Calculated properties

Ca5VO6 [C2/m], +2% uniaxial strain along [010], other dimensions held by r²SCAN+D3(BJ) (remark: not the ground state) → maximum local spin moment 2.425 Bohr magnetons
VMo2S5Se [P3m1] by HISS → maximum local spin moment 1.153 Bohr magnetons
Ba$_2$SrMn$_2$O$_8$ [R-3m] by hybrid DFT (HSE06) → maximum local spin moment 1.621 Bohr magnetons
Cu2InSbO6 [R3] by DFT (LDA) → maximum local spin moment 0.001 Bohr magnetons
Gd$_2$Si$_2$O$_7$ [C2/m], under 10 GPa pressure by PBEsol+SOC → maximum local spin moment 6.737 Bohr magnetons, magnitude of the largest atomic orbital magnetic moment 0.015 Bohr magnetons
K$_2$RbErI$_6$ [R3] by hybrid DFT (HSE06) → maximum local spin moment 2.963 Bohr magnetons
Cs2PuCl6 [P-3m1] by PBE0 → maximum local spin moment 4.238 Bohr magnetons
AgFe$_2$IO$_6$ [R3] by LDA+U → maximum local spin moment 4.089 Bohr magnetons
GdNbO$_4$ [P2/c] by DFT (r2SCAN) → maximum local spin moment 6.932 Bohr magnetons
NaLaVO4 [P4/nmm], -0.75% uniaxial strain along [001] by HSE12 (remark: not the ground state) → maximum local spin moment 0.774 Bohr magnetons, energy relative to the unstrained structure 0.194 meV per atom, uniaxial normal stress (compression negative) -0.666 GPa
GeCu$_2$O$_4$ [C2/c], +2.4% strain applied along the [100] axis by DFT (PBEsol) → maximum local spin moment 0.563 Bohr magnetons, energy relative to the unstrained structure 4.164 meV per atom, uniaxial normal stress (compression negative) 5.141 GPa; vs measured: unstrained GeCu2O4 (I41/amd): ordered moment 0.89 μB (for Cu, 2 K, neutron powder diffraction)
Ba3NiO4 [R-3c], -2.4% uniaxial strain along [11-20] by HSEsol → maximum local spin moment 1.473 Bohr magnetons, energy relative to the unstrained structure 3.919 meV per atom, uniaxial normal stress (compression negative) -3.041 GPa
Sr$_3$Mg$_2$CoO$_6$ [C2] by BLYP+U+SOC → maximum local spin moment 2.590 Bohr magnetons, magnitude of the largest atomic orbital magnetic moment 0.141 Bohr magnetons
Sr$_3$Co$_2$O$_6$ [I4/mmm] by hybrid DFT (HSE06) → maximum local spin moment 2.065 Bohr magnetons
NiSnF$_6$ [R-3], under 5 GPa pressure by DFT (r2SCAN) → maximum local spin moment 1.762 Bohr magnetons
Cs2CoClF5 [I4mm] by hybrid DFT (HSE06) → maximum local spin moment 0.987 Bohr magnetons
NaMoGa2F6 [Fm-3m] by hybrid DFT (HSE06) → maximum local spin moment 1.968 Bohr magnetons
Ca2ZrMnO6 [Fm-3m], on the lattice of Sr2ZrMnO6 by MS-B86bl → maximum local spin moment 2.747 Bohr magnetons
SrPbFeTaO$_6$ [F-43m] by SCAN (remark: not the ground state) → maximum local spin moment 4.158 Bohr magnetons
RbOsF$_6$ [R-3], lattice parameters set to KOsF$_6$ values by DFT (r2SCAN) → maximum local spin moment 1.668 Bohr magnetons
NiPtF6 [R-3] by DFT (PBEsol) → maximum local spin moment 1.610 Bohr magnetons
CrSBr [Pmmn] by rVV10 → maximum local spin moment 2.693 Bohr magnetons; vs measured: ordered moment 3.09 μB (for Cr, at 1.8 K, by neutron diffraction, on a powder)
BaRhSbO$_6$ [P312] by hybrid DFT (HSE06) → maximum local spin moment 1.054 Bohr magnetons
Li3UO4 [I4/mmm], +3% uniaxial strain along [100], other dimensions held by hybrid DFT (HSE06) → maximum local spin moment 1.076 Bohr magnetons